r²SCAN run on ordered Ga0.25Al1.75O3 (R-3) finished: κph,a (300 K, r2SCAN BTE) = 18.55 W m-1 K-1, lattice thermal conductivity along the b axis at 300 K (BTE, r2SCAN) = 18.55 W m-1 K-1, c-axis phonon thermal conductivity κph at T = 300 K (Boltzmann transport equation, r²SCAN meta-GGA) = 20.52 W m-1 K-1, Λ50 at 300 K (phonon BTE, r2SCAN) = 97.3 nm, lattice contribution to the thermal conductivity at 300 K (directional average, single isotope per element, r2SCAN + BTE) = 19.28 W m-1 K-1, proportion of heat-carrying phonon scattering due to four-phonon interactions in an r2SCAN BTE calculation at 300 K = 2.2 %
r²SCAN+rVV10 run on Cs5AgTi6Se27 (P31c) finished: incompressibility = 21 GPa
r²SCAN run on Fe7Co4Ga(1-20) surface (P-1) finished: surface energy γ = 2.4 J m-2
r²SCAN run on ordered Al2CSe0.5S0.5 (P3m1) finished: formation energy = -0.7 eV/atom
r²SCAN+rVV10 run on lanthanum oxybromide (P4/nmm) finished: atomic volume = 21 Å^3/atom; vs experiment: volume 21.07 Å³/atom (diffraction)
Boltzmann equation in PET-MAD, on a structure that the potential relaxed and DFT didn't run on CdTe (F-43m), temperature: 300, grain: 20 finished: mean phonon thermal conductivity κph at 300 K and 20 nm grain size from the Boltzmann transport equation with a machine-learned interatomic potential = 1.27 W m-1 K-1
r²SCAN run on La2Pd4GaGe3 (P4mm), spin-orbit: if heavy finished: r2SCAN resistivity of a square wire of width 8 nm at 300 K, including any spin-orbit correction = 61.7 micro-ohm cm
r²SCAN run on FeNi6 (R-3) finished: atomic volume = 11 Å^3/atom
r²SCAN+rVV10 run on Ba2ZnO3 (C2/c) finished: magnetic moment per atom = 0.0 μB/atom
r²SCAN run on zinc oxysulfate(10-2) surface (P2_1/m) finished: surface energy γ = 0.6 J m-2
r²SCAN+U run on Fe9Ga2O12 (P-1) finished: shear modulus G = 71 GPa, Young's modulus (Y) = 187 GPa
HSE06+D3 run on Na2PdS2 (Cmc2_1) finished: calculated direct band gap = 2.68 eV, calculated electronic band gap Eg with SOC included = 2.08 eV, mass density = 3.87 g/cm3, E_compound − E_competing phases = -33 meV per atom
r²SCAN run on MgCdSi2As4 (I-4) finished: κL along the highest-κ direction at 300 K (r2SCAN, BTE) = 10.66 W m-1 K-1
an optimally tuned hybrid (PBE-based, with a spin-orbit correction) run on Ba3Lu2O6 (I4/mmm) finished: offset of the lowest direct gap above the band gap, calculated with the optimally tuned hybrid = 0.00 eV
anisotropic Eliashberg theory in r²SCAN run on Al12Si (Im-3) finished: Tc (anisotropic Eliashberg, r2SCAN, any SOC correction included) = 1.9 K
r²SCAN+rVV10 run on HfTa5Mo6 (Immm) finished: atomic volume = 17 Å^3/atom
strained cells' levels (r²SCAN, without spin-orbit coupling) run on Mg3TeSe2 (Cmc2_1), temperature: 600, bands: hse06, carriers: holes, doping: 19 finished: DP constant for holes = 2.3 eV
r²SCAN+rVV10 run on ordered Hg0.2Cd0.8O (I4/m) finished: incompressibility = 152 GPa
PBEsol run on alpha-Ga4GeO8 (C2/m), temperature: 300, grain: 20 finished: largest eigenvalue of the κl tensor at 300 K (Peierls–Boltzmann equation, DFT-PBEsol) = 20.91 W m-1 K-1, average κL at 300 K without isotope scattering (PBEsol, phonon BTE) = 14.07 W m-1 K-1, τ_4ph⁻¹/τ_tot⁻¹ of heat-carrying modes (300 K, BTE, PBEsol) = 5.1 %, Λ50 (PBEsol phonon BTE, 300 K) = 54.4 nm, a-axis lattice thermal conductivity at 300 K (BTE, PBEsol) = 8.74 W m-1 K-1, b-axis lattice thermal conductivity κ_lat at 300 K (PBEsol, phonon BTE) = 20.91 W m-1 K-1
r²SCAN run on DyIr2Si2(100) surface (P4/nmm) finished: workfunction = 4.3 eV
r²SCAN run on LuHgIn(11-21) surface (P-62m) finished: surface energy γ = 0.8 J m-2
r²SCAN run on LaY2Mg2 (Cmcm) finished: formation energy = -0.1 eV/atom
HSE06 run on MgNiGe2O6 (R3) finished: formation energy = -1.9 eV/atom
r²SCAN run on NaLaScSbO6 (Pc) finished: κL along the highest-κ direction at 300 K (r2SCAN, BTE) = 3.66 W m-1 K-1